Within DFT-PBEsol, A15 V3Sb in Pm-3n, No. 223 is found to have a Hill shear modulus of 88.28 GPa, an isotropic Young's modulus in the Voigt–Reuss–Hill (VRH) scheme of 229.5 GPa, an elastic tensor component C11 of 342.5 GPa, an elastic tensor component C12 of 115.4 GPa, an elastic tensor component C44 of 74.55 GPa and a Hill-averaged Poisson ratio of 0.300.
Within PET-OMAD-S (machine-learned potential), L10 PtZn is found to have a Hill shear modulus of 67.15 GPa, an isotropic Young's modulus in the Voigt–Reuss–Hill (VRH) scheme of 179.9 GPa, an elastic tensor component C11 of 301.6 GPa, an elastic tensor component C12 of 113.5 GPa, an elastic tensor component C13 of 155.9 GPa and an elastic tensor component C33 of 230.5 GPa.
ordered ZnSe0.5Te0.5 in P-4m2, No. 115 (-2.4% (001) biaxial strain) was studied in DFT-PBEsol, where its Hill shear modulus equals 25.65 GPa, its isotropic Young's modulus in the Voigt–Reuss–Hill (VRH) scheme equals 67.79 GPa, its elastic tensor component C11 equals 107.3 GPa, its elastic tensor component C12 equals 31.12 GPa and its elastic tensor component C13 equals 50.37 GPa.
cooperite (platinum(II) sulfide) (-3% (001) biaxial strain) was studied in DFT-PBEsol, where its Hill shear modulus equals 32.33 GPa, its isotropic Young's modulus in the Voigt–Reuss–Hill (VRH) scheme equals 91.04 GPa, its elastic tensor component C11 equals 219.6 GPa, its elastic tensor component C12 equals 81.48 GPa and its elastic tensor component C13 equals 162.0 GPa.
Within DFT-PBEsol, gallium antimonide-I is found to have a Hill shear modulus of 31.01 GPa, an isotropic Young's modulus in the Voigt–Reuss–Hill (VRH) scheme of 77.47 GPa, an elastic tensor component C11 of 80.71 GPa, an elastic tensor component C12 of 36.84 GPa, an elastic tensor component C44 of 39.10 GPa and a Hill-averaged Poisson ratio of 0.249. Experimentally, it has a shear modulus of 34.2 GPa (isotropic average of measured elastic constants), a Young's modulus of 76 GPa (sphalerite), a C11 of 88.5 GPa (ZnS type, single crystal, adiabatic), a C12 of 40.4 GPa (cubic, 298 K), a C44 of 43.22 GPa (single crystal, 300 K) and a Poisson's ratio of 0.31 (zincblende).
Within DFT-PBEsol, KLiF2 in P4/mmm is found to have a Hill shear modulus of 23.55 GPa, an isotropic Young's modulus in the Voigt–Reuss–Hill (VRH) scheme of 59.63 GPa, a highest zone-center phonon frequency of the computed cell of 353.9 cm^-1, a Hill-averaged Poisson ratio of 0.266, a longitudinal sound velocity vl (polycrystalline) of 5.607 km/s and a polycrystalline transverse sound velocity of 3.165 km/s.
ordered Sn0.125Si0.875 in R3m, No. 160 was studied in DFT-PBEsol, where its Hill shear modulus equals 46.75 GPa, its isotropic Young's modulus in the Voigt–Reuss–Hill (VRH) scheme equals 117.8 GPa, its elastic tensor component C11 equals 144.8 GPa, its elastic tensor component C12 equals 54.78 GPa, its elastic tensor component C13 equals 42.03 GPa and its elastic tensor component C33 equals 170.6 GPa.
Within PET-OMAD-S (machine-learned potential), ordered Zr0.5Hf0.5N in R-3m, No. 166 is found to have a Hill shear modulus of 142.7 GPa, an isotropic Young's modulus in the Voigt–Reuss–Hill (VRH) scheme of 360.2 GPa, an elastic tensor component C11 of 431.7 GPa, an elastic tensor component C12 of 138.8 GPa, an elastic tensor component C13 of 190.2 GPa and an elastic tensor component C33 of 373.5 GPa.
MgCd2S3 in P3m1, No. 156 was studied in PET-OMAD-S (machine-learned potential), where its Hill shear modulus equals 16.78 GPa, its isotropic Young's modulus in the Voigt–Reuss–Hill (VRH) scheme equals 45.93 GPa, its elastic tensor component C11 equals 86.15 GPa, its elastic tensor component C12 equals 47.17 GPa, its elastic tensor component C13 equals 41.75 GPa and its elastic tensor component C33 equals 91.61 GPa.
Within DFT-PBEsol, diamond cubic silicon in Fd-3m, No. 227 (at 8 GPa) is found to have a Hill shear modulus of 62.51 GPa, an isotropic Young's modulus in the Voigt–Reuss–Hill (VRH) scheme of 160.9 GPa, an elastic tensor component C11 of 188.0 GPa, an elastic tensor component C12 of 95.10 GPa and an elastic tensor component C44 of 76.28 GPa. As measured, Si (Fd-3m) at ambient pressure has a shear modulus of 66.2 GPa, a Young's modulus of 169 GPa (single crystal, bulk crystal), a C12 of 65.23 GPa (single crystal, 298 K) and a C44 of 79.6 GPa (single crystal, 298 K, adiabatic). As measured, Si (diamond structure, Fd-3m) at ambient pressure has a C11 of 167.4 GPa (elastic wave velocity).
B20 ruthenium monosilicide was studied in DFT-PBEsol, where its Hill shear modulus equals 111.4 GPa, its isotropic Young's modulus in the Voigt–Reuss–Hill (VRH) scheme equals 287.9 GPa, its elastic tensor component C11 equals 332.1 GPa, its elastic tensor component C12 equals 180.8 GPa and its elastic tensor component C44 equals 144.2 GPa.
Within PET-MAD-S 1.6 (machine-learned potential), SbCuS2 in P3m1, No. 156 is found to have a Hill shear modulus of 24.24 GPa, an isotropic Young's modulus in the Voigt–Reuss–Hill (VRH) scheme of 65.36 GPa, an elastic tensor component C11 of 106.9 GPa, an elastic tensor component C12 of 51.34 GPa, an elastic tensor component C13 of 51.53 GPa and an elastic tensor component C33 of 124.1 GPa.
Within PET-OMAD-S (machine-learned potential), Sr2CaNBi in P4/mmm, No. 123 is found to have a Hill shear modulus of 39.71 GPa, an isotropic Young's modulus in the Voigt–Reuss–Hill (VRH) scheme of 93.00 GPa, a highest zone-center phonon frequency of the computed cell of 393.6 cm^-1, a Hill-averaged Poisson ratio of 0.171, a longitudinal sound velocity vl (polycrystalline) of 4.231 km/s and a polycrystalline transverse sound velocity of 2.665 km/s.
Within PET-OMAD-S (machine-learned potential), InI in Cmcm (at 4 GPa) is found to have a Hill shear modulus of 15.50 GPa, an isotropic Young's modulus in the Voigt–Reuss–Hill (VRH) scheme of 41.38 GPa, a Hill-averaged Poisson ratio of 0.335, a longitudinal sound velocity vl (polycrystalline) of 3.055 km/s, a polycrystalline transverse sound velocity of 1.524 km/s and a ΘD (elastic) of 163.7 K.
Within PET-OMAD-S (machine-learned potential), B3 aluminum antimonide is found to have a Hill shear modulus of 29.35 GPa, an isotropic Young's modulus in the Voigt–Reuss–Hill (VRH) scheme of 73.01 GPa, an elastic tensor component C11 of 74.40 GPa, an elastic tensor component C12 of 34.00 GPa, an elastic tensor component C44 of 37.71 GPa and a highest zone-center phonon frequency of the computed cell of 339.9 cm^-1. In the lab, AlSb (F-43m) shows a shear modulus of 33 GPa (polycrystal, 298 K), a Young's modulus of 79.4 GPa (zincblende, isotropic polycrystal average), a C11 of 89.4 GPa (cubic ZnS structure), a C12 of 44.2 GPa (ZnS type, single crystal, adiabatic) and a C44 of 41.55 GPa (sphalerite, 300 K, ultrasonic wave propagation).
Within DFT-PBEsol, B2NP in P3m1, No. 156 (ε_[1-100] = +1.6%, uniaxial) is found to have a Hill shear modulus of 184.0 GPa, an isotropic Young's modulus in the Voigt–Reuss–Hill (VRH) scheme of 428.9 GPa, a ΔE vs. the undeformed cell of 2.840 meV atom⁻¹, a σ_uniaxial (tensile > 0) of 6.408 GPa, a Hill-averaged Poisson ratio of 0.166 and a longitudinal sound velocity vl (polycrystalline) of 12.08 km/s.
Within SevenNet-l3i5 (machine-learned potential), Ti3VCN3 in P4mm is found to have a Hill shear modulus of 143.6 GPa, an isotropic Young's modulus in the Voigt–Reuss–Hill (VRH) scheme of 368.1 GPa, an elastic tensor component C11 of 439.6 GPa, an elastic tensor component C12 of 204.8 GPa, an elastic tensor component C13 of 169.5 GPa and an elastic tensor component C33 of 570.9 GPa.
Within DFT-PBEsol, ordered AlSb0.5As0.5 in P-4m2, No. 115 is found to have a Hill shear modulus of 33.21 GPa, an isotropic Young's modulus in the Voigt–Reuss–Hill (VRH) scheme of 84.48 GPa, a highest zone-center phonon frequency of the computed cell of 366.0 cm^-1, a ΔH_mix relative to AlAs (F-43m) and AlSb (F-43m) of 33.42 meV atom⁻¹, a Hill-averaged Poisson ratio of 0.272 and a longitudinal sound velocity vl (polycrystalline) of 5.146 km/s.
LiBeP in P4/nmm, No. 129 was studied in DFT-PBEsol, where its Hill shear modulus equals 45.48 GPa, its isotropic Young's modulus in the Voigt–Reuss–Hill (VRH) scheme equals 110.5 GPa, its elastic tensor component C11 equals 180.3 GPa, its elastic tensor component C12 equals 7.33 GPa and its elastic tensor component C13 equals 24.14 GPa.
MoW2 in I4/mmm (on the lattice of NbW2) was studied in PET-OMAD-S (machine-learned potential), where its Hill shear modulus equals 98.09 GPa, its isotropic Young's modulus in the Voigt–Reuss–Hill (VRH) scheme equals 259.2 GPa, its elastic tensor component C11 equals 384.7 GPa, its elastic tensor component C12 equals 172.2 GPa, its elastic tensor component C13 equals 170.2 GPa and its elastic tensor component C33 equals 379.2 GPa.
ordered Sc0.5In0.5N in P3m1, No. 156 was studied in DFT-PBEsol, where its Hill shear modulus equals 47.17 GPa, its isotropic Young's modulus in the Voigt–Reuss–Hill (VRH) scheme equals 127.2 GPa, its elastic tensor component C11 equals 225.0 GPa, its elastic tensor component C12 equals 124.4 GPa and its elastic tensor component C13 equals 106.5 GPa.
Within PET-OMAD-S (machine-learned potential), ScAuGe in F-43m, No. 216 is found to have a Hill shear modulus of 38.99 GPa, an isotropic Young's modulus in the Voigt–Reuss–Hill (VRH) scheme of 104.5 GPa, an elastic tensor component C11 of 138.7 GPa, an elastic tensor component C12 of 94.16 GPa, an elastic tensor component C44 of 56.71 GPa and a Hill-averaged Poisson ratio of 0.340.
pyrite-type osmium ditelluride was studied in DFT-PBEsol, where its Hill shear modulus equals 95.79 GPa, its isotropic Young's modulus in the Voigt–Reuss–Hill (VRH) scheme equals 236.6 GPa, its elastic tensor component C11 equals 308.2 GPa, its elastic tensor component C12 equals 68.83 GPa, its elastic tensor component C44 equals 82.48 GPa and its Hill-averaged Poisson ratio equals 0.235.
Within DFT-PBEsol, ScInAl2N4 in P4mm, No. 99 is found to have a Hill shear modulus of 144.4 GPa, an isotropic Young's modulus in the Voigt–Reuss–Hill (VRH) scheme of 351.8 GPa, an elastic tensor component C11 of 431.0 GPa, an elastic tensor component C12 of 60.83 GPa and an elastic tensor component C13 of 134.9 GPa.
YCo2B2 in I4/mmm, No. 139 was studied in PET-OMAD-S (machine-learned potential), where its Hill shear modulus equals 106.7 GPa, its isotropic Young's modulus in the Voigt–Reuss–Hill (VRH) scheme equals 258.8 GPa, its elastic tensor component C11 equals 324.3 GPa, its elastic tensor component C12 equals 107.3 GPa, its elastic tensor component C13 equals 84.54 GPa and its elastic tensor component C33 equals 198.0 GPa.
RuIr in P4/mmm, No. 123 (fixed NbIr cell) was studied in MACE-MPA-0 (machine-learned potential), where its Hill shear modulus equals 147.0 GPa, its isotropic Young's modulus in the Voigt–Reuss–Hill (VRH) scheme equals 339.4 GPa, its elastic tensor component C11 equals 330.6 GPa, its elastic tensor component C12 equals 21.62 GPa, its elastic tensor component C13 equals 109.4 GPa and its elastic tensor component C33 equals 351.9 GPa.
Within PET-OMAD-S (machine-learned potential), θ-tantalum nitride in P-6m2, No. 187 is found to have a Hill shear modulus of 199.5 GPa, an isotropic Young's modulus in the Voigt–Reuss–Hill (VRH) scheme of 494.1 GPa, an elastic tensor component C11 of 566.5 GPa, an elastic tensor component C12 of 181.5 GPa, an elastic tensor component C13 of 161.2 GPa and an elastic tensor component C33 of 703.1 GPa. As measured, TaN (ε, P-62m) has a Young's modulus of 575.65 GPa (293 K).
AlZrC2 in R-3m, No. 166 was studied in PET-OMat-S (machine-learned potential), where its Hill shear modulus equals 66.14 GPa, its isotropic Young's modulus in the Voigt–Reuss–Hill (VRH) scheme equals 176.6 GPa, its elastic tensor component C11 equals 335.1 GPa, its elastic tensor component C12 equals 105.4 GPa, its elastic tensor component C13 equals 115.7 GPa and its elastic tensor component C33 equals 267.1 GPa.
Within PET-OMat-S (machine-learned potential), NiCuAl2 in P4/mmm is found to have a Hill shear modulus of 55.81 GPa, an isotropic Young's modulus in the Voigt–Reuss–Hill (VRH) scheme of 147.4 GPa, an elastic tensor component C11 of 170.0 GPa, an elastic tensor component C12 of 123.2 GPa, an elastic tensor component C13 of 121.0 GPa and an elastic tensor component C33 of 163.5 GPa.
Within PET-OMAD-S (machine-learned potential), rock-salt RbI in Fm-3m is found to have a Hill shear modulus of 4.97 GPa, an isotropic Young's modulus in the Voigt–Reuss–Hill (VRH) scheme of 12.95 GPa, an elastic tensor component C11 of 25.90 GPa, an elastic tensor component C12 of 3.55 GPa, an elastic tensor component C44 of 2.68 GPa and a Hill-averaged Poisson ratio of 0.304. In experiments on it, the shear modulus is 5.03 GPa, the Young's modulus is 13 GPa (polycrystal, 298 K), the C11 is 25.56 GPa (cubic, single crystal, 300 K), the C12 is 3.7 GPa (295 K), the C44 is 2.9 GPa (rock-salt, single crystal, 300 K) and the Poisson's ratio is 0.304 (rock salt, 295 K, Hill average of measured single-crystal constants, ultrasonic pulse).
Al2NP in R3m, No. 160 (-1.6% (0001) biaxial strain) was studied in PBE+D3(BJ), where its Hill shear modulus equals 54.38 GPa, its isotropic Young's modulus in the Voigt–Reuss–Hill (VRH) scheme equals 142.0 GPa, its ΔE vs. the undeformed cell equals 5.292 meV atom⁻¹, its ⟨σ∥⟩ (tension positive) equals -3.557 GPa and its Hill-averaged Poisson ratio equals 0.306.
zinc-blende cadmium telluride in F-43m, No. 216 was studied in PET-OMAD-S (machine-learned potential), where its Hill shear modulus equals 13.58 GPa, its isotropic Young's modulus in the Voigt–Reuss–Hill (VRH) scheme equals 36.66 GPa, its elastic tensor component C11 equals 51.54 GPa, its elastic tensor component C12 equals 35.43 GPa, its elastic tensor component C44 equals 19.25 GPa and its Hill-averaged Poisson ratio equals 0.350. Experiment gives it a shear modulus of 14 GPa (polycrystal, 298 K), a Young's modulus of 38.4 GPa, a C11 of 53.8 GPa (single crystal, 300 K), a C12 of 36.8 GPa (cubic, single crystal), a C44 of 19.94 GPa (zincblende, 298 K) and a Poisson's ratio of 0.41 (zincblende).